Nb2W2SSe7 (P3m1), neutral W-on-Nb antisite (site 1 of 2), 48-atom cell, from the pure elements; r2SCAN meta-GGA (remark: doubtful: it includes the strain energy of another functional's geometry); defect formation enthalpy ΔH_f: 0.8 eV
BaSeS (Cc, No. 9), (010) facet, 4.8 Å film; DFT (PBEsol); average nearest-neighbor distance: 2.498 Å; film thickness measured between the outermost atomic centers: 3.577 Å; minimum atomic pair distance r_min: 2.241 Å
SnNbS4 (P-3m1, No. 164), Te on the S site (next to 3 Nb), 1 in 16; DFT (PBEsol); density of states within about 0.4 eV of the Fermi energy: 0.311 states/eV per atom
NaTl-type CdLi, (111) facet, 11.6 Å film; DFT (PBE); surface formation energy: 0.6 J/m^2
BiSbTe3 (P2/m), sheet, 2 layers; SevenNet-l3i5+D3(BJ) (machine-learned potential); energy of cleavage: 0.4 J/m^2
polar orthorhombic ZrO2; DFT (PBEsol); lattice parameter a: 5.258 Å; b-axis lattice constant: 5.054 Å; unit cell dimension c: 5.073 Å; vs experiment: a = 5.26, b = 5.068, c = 5.077 Å (diffraction, on the paper's own axes)
InTlLi5 (R3m, No. 160), Cd on the Tl site, 1 in 4; DFT (PBE); density of states within about 0.4 eV of the Fermi energy: 0.356 states/eV per atom
ReO3-type WO3, neutral interstitial Cu atom, 32-atom cell; DFT (PBEsol) (remark: doubtful); net μ_spin per cell: 0.301 Bohr magnetons; largest on-site spin moment: 0.082 Bohr magnetons
PdTiSi2 (Pmn21, No. 31), (100) facet, 5.9 Å film; DFT (PBE); average nearest-neighbor distance: 2.504 Å; film thickness measured between the outermost atomic centers: 4.167 Å; minimum atomic pair distance r_min: 2.452 Å
Ge2SeTe (P3m1, No. 156), neutral Ge-site vacancy (site 6 of 6), 36-atom cell, from the pure elements; LAK (remark: doubtful: it includes the strain energy of another functional's geometry); defect formation enthalpy ΔH_f: 0.1 eV
Si3C2Ge (C2221), (110) surface, 13.6 Å film; PW91 (remark: doubtful: it includes the strain energy of another functional's geometry); surface formation energy: 1.1 J/m^2
AlInMgO4 (R3m, No. 160); DFT (PBEsol); cell volume per atom: 11 Å³ per atom
CuAu-ordered GaAlAs2 (P-4m2); GFN1-xTB (tight binding); cell volume per atom: 23 Å³ per atom
Ni2LuB2C (I4/mmm, No. 139); DFT (PBE); density of states within about 0.4 eV of the Fermi energy: 0.381 states/eV per atom
CoIr3Ga12 (Amm2); MACE-MPA-0 (machine-learned potential); ΔH_f: -0.3 eV/atom
TiZrN2 (P4/mmm, No. 123), neutral Zr-site vacancy, 32-atom cell, from the pure elements; DFT (PBE); defect formation enthalpy ΔH_f: 3.6 eV
AlIn4P3As2 (R3m, No. 160), (11-20) facet, 6.2 Å film; DFT (PBEsol); surface formation energy: 0.7 J/m^2
SiO2 (P21, No. 4); Vashishta (force field); cell volume per atom: 14 Å³ per atom; vs experiment: SiO2 (P3121): volume 12.58 Å³/atom (diffraction)
NiPdCo (P3m1, No. 156); DFT (PBEsol); ΔH_f: 0.1 eV/atom
GeS, neutral antisite S on the Ge sublattice in a sheet, 32-atom cell; HSE03 (remark: doubtful); VBM depth below vacuum: 5.3 eV
Al2Mg (Cmcm, No. 63), Ni on the Al site (next to 6 Al and 6 Mg), 1 in 24; PET-OMat-S (machine-learned potential); substitution energy E_sub: -0.9 eV
MgCaC2N4 (C2/m, No. 12), (010) facet, 6.9 Å film; DFT (PBE); electron affinity: 1.7 eV
β-PtI2 (P21/c, No. 14), (010) facet, 12.8 Å film; HSE06 hybrid DFT; computed minimum direct band gap: 1.176 eV
HfCrCuSe4 (P2/m, No. 10), neutral native Se interstitial, 28-atom cell, from the pure elements; DFT (PBEsol); defect formation enthalpy ΔH_f: 3.0 eV